Simulation summary

Experiment gives Ba4Cu3Ge20 (Pm-3n) a = 10.676 Å (diffraction). We ran HSE06+D3 on Ba4Cu3Ge20 (Pm-3n) and found that its cell length a is 10.543 Å.
In experiments on CeAl2 (Fd-3m), a = 8.05 Å (diffraction). When CeAl2 (Fd-3m) is calculated with DFT-LDA, the cell length a is 7.800 Å.
Measurements on AgZr2 (I4/mmm) find a = 3.253 Å (C11b). When AgZr2 (I4/mmm, #139) is calculated with revPBE, the cell length a is 3.276 Å and the c is 12.239 Å.
In the lab, AgGdGe (P-62m) shows a = 7.17, c = 4.241 Å (hexagonal ZrNiAl-type, single crystal, 300 K, powder XRD). When AgGdGe (P-62m, #189) is calculated with optB86b-vdW, the cell length a is 7.164 Å and the c is 4.223 Å.
Experimentally, ZrO2 (P21/c) has a = 5.151, b = 5.212, c = 5.317 Å (high-resolution neutron powder diffraction, on the paper's own axes). We ran r²SCANh on monoclinic ZrO2 (P21/c) and found that its cell length a is 5.145 Å, its b is 5.212 Å, its c is 5.318 Å and its unit cell parameter beta is 99.37 °.
In the lab, B6Pr (Pm-3m) shows a = 4.121 Å (CaB6 type). When B6Pr (Pm-3m, #221) is calculated with vdW-DF-cx, the cell length a is 4.137 Å.
Measurements on AgCl6Cs2Sb (Fm-3m) find a = 10.701 Å (powder X-ray diffraction). When AgCl6Cs2Sb double perovskite (Fm-3m, #225) is calculated with B3LYP, the cell length a is 10.995 Å.
As measured, S3SnZr (Pnma) has a = 9.188, b = 3.717, c = 13.839 Å (295 K, diffraction, on the paper's own axes). We ran BLYP on S3SnZr (Pnma, #62) (remark: it relaxed far from the starting structure) and found that its cell length a is 11.009 Å, its b is 3.823 Å and its c is 15.795 Å.
Experiment gives LaOs4Sb12 (Im-3) a = 9.303 Å (X-ray diffraction). When filled skutterudite LaOs4Sb12 is calculated with vdW-DF3-opt2, the cell length a is 9.380 Å.
Experiment gives La2S3 (Pnma) a = 7.66, b = 4.22, c = 15.95 Å (diffraction, on the paper's own axes). We ran B3LYP on α-La2S3 and found that its cell length a is 7.748 Å, its b is 4.195 Å and its c is 16.145 Å.
Measurements on C3Fe7 (Pnma) find a = 4.537, b = 6.892, c = 11.913 Å (diffraction, on the paper's own axes). We ran optB88-vdW on C3Fe7 (Pnma, #62) and found that its cell length a is 4.522 Å, its b is 6.843 Å and its c is 11.701 Å.
In the lab, TiPt (Pmma) shows a = 4.592, b = 2.761, c = 4.838 Å (powder, on the paper's own axes). We ran DFT-LDA on B19 TiPt (Pmma) and found that its cell length a is 4.537 Å, its b is 2.717 Å and its c is 4.787 Å.
When AgMg (Pm-3m) is measured, a = 3.31 Å (CsCl type, 298 K). When B2 AgMg (Pm-3m, #221) is calculated with r²SCAN+rVV10, the cell length a is 3.289 Å.
In the lab, TlBiS2 (R-3m) shows a = 4.104, c = 21.872 Å (295 K, diffraction). We ran revTPSS on TlBiS2 (R-3m) and found that its cell length a is 4.103 Å and its c is 22.290 Å.
Experimentally, CuS4V2 (Fd-3m) has a = 9.808 Å (spinel). When spinel CuS4V2 is calculated with vdW-DF3-opt2, the cell length a is 9.759 Å.
Experiment gives As2Fe2Sr (I4/mmm) a = 3.929, c = 12.317 Å (ThCr2Si2 type, single crystal, 250 K, single-crystal x-ray diffraction). When As2Fe2Sr (I4/mmm, #139) is calculated with DFT (PBEsol), the cell length a is 3.920 Å and the c is 11.281 Å.
As measured, ScIr (Pm-3m) has a = 3.205 Å (CsCl type). We ran HSE06 hybrid DFT on B2 ScIr (Pm-3m) and found that its cell length a is 3.205 Å.
In the lab, Al2Co3O12Si3 (Ia-3d) shows a = 11.459 Å (diffraction). We ran r²SCAN+U on Al2Co3O12Si3 (Ia-3d, #230) and found that its cell length a is 11.456 Å.
In the lab, Bi2Pb3S6 (Cmcm) shows a = 4.09, b = 13.58, c = 20.51 Å (diffraction, on the paper's own axes). When lillianite Bi2Pb3S6 is calculated with OFR2, the cell length a is 4.073 Å, the b is 13.374 Å and the c is 20.609 Å.
As measured, Yb2Ti2O7 (Fd-3m) has a = 10.091 Å (diffraction). When Yb2Ti2O7 (Fd-3m) is calculated with HSE06+D3, the cell length a is 9.927 Å.
In the lab, SeYb (Fm-3m) shows a = 5.934 Å. We ran optB88-vdW on rock-salt SeYb (Fm-3m, #225) and found that its cell length a is 5.835 Å.
In experiments on RhGa3 (P42/mnm), a = 6.481, c = 6.527 Å (powder XRD). We ran vdW-DF2 on RhGa3 (P42/mnm) and found that its cell length a is 6.791 Å and its c is 7.110 Å.
When K2O5Si2 (Cc, #9) is calculated with HSE06 hybrid DFT, the cell length a is 16.686 Å, the b is 11.310 Å, the c is 10.040 Å and the unit cell parameter beta is 116.66 °.
Experimentally, O5Sb2 (C2/c) has a = 12.65, b = 4.78, c = 5.42 Å (powder, X-ray diffraction, on the paper's own axes). When O5Sb2 (C2/c, #15) is calculated with HSE06 hybrid DFT, the cell length a is 12.677 Å, the b is 4.800 Å, the c is 5.439 Å and the unit cell parameter beta is 103.69 °.